formula  space group  case  observed  functional  remark  result
IrO2  P42/mnm  -  volume 10.68 Å³/atom (diffraction)  vdW-DF2  -  V/N 11.6 A^3/atom
Ge<sub>2</sub>SiN<sub>4</sub>  Pm, monoclinic  +1% equibiaxial strain in (001)  -  PBEsol  doubtful  strain-induced change in total energy 2.613 meV atom⁻¹; orientationally averaged effective hole mass (harmonic average) 1.751 m₀
La<sub>2</sub>FeAlO<sub>6</sub>  Fm-3m, cubic  -  -  PBEsol  doubtful  net magnetization 0.50 μB/atom
CoAgCuAl  I-4m2, tetragonal  -2% equibiaxial strain in (001)  -  PBE  -  net magnetization 0.00 μB/atom
BaSnS3  R3m  -  -  PET-OMat-S (machine-learned potential)  -  V/N 26.3 A^3/atom
Sr<sub>2</sub>ZrSnO<sub>6</sub>  I4/m, tetragonal  -  -  r2SCAN  -  crystal density 5.855 g/cm³; avg. NN distance r<sub>NN</sub> 2.174 angstrom; a 5.742 angstrom; c-axis lattice parameter 8.277 angstrom; Sr-site bond length averaged over the 12 nearest neighbours 2.900 angstrom
zircon-type scandium orthophosphate  -  -0.5% equibiaxial strain in (001)  -  PBEsol  -  lattice strain Δd/d<sub>0</sub> of the (001) planes 0.307 %
HfZr<sub>2</sub>TiO<sub>8</sub>  I-4, tetragonal  -  -  PBE  -  a 5.059 angstrom; c-axis lattice parameter 10.54 angstrom; crystal density 6.611 g/cm³; avg. NN distance r<sub>NN</sub> 1.984 angstrom; shortest Ti–X distance (X in the first shell) 1.863 angstrom; distance from titanium to the furthest atom in its first coordination sphere 1.863 angstrom
double perovskite BYNO  -  -  density 6.11 g/cm³, a = 8.432 Å (diffraction)  PBE  -  crystal density 5.933 g/cm³; avg. NN distance r<sub>NN</sub> 2.235 angstrom; a 8.520 angstrom; Y-site bond length averaged over the 6 nearest neighbours 2.250 angstrom
hexagonal La2O3  P-3m1  -1.5% biaxial strain in the (0001) plane  -  PBEsol  -  lattice strain Δd/d<sub>0</sub> of the (0001) planes 1.930 %
ZrSiGe<sub>2</sub>  Amm2, orthorhombic  -  -  PET-OMat-S (machine-learned potential)  without LO-TO splitting  ω<sub>max</sub>(Γ) 328 cm-1
NiAs-type nickel(II) telluride  P6<sub>3</sub>/mmc, hexagonal  -  -  LDA  -  average Fermi velocity 5.033 10⁵ m/s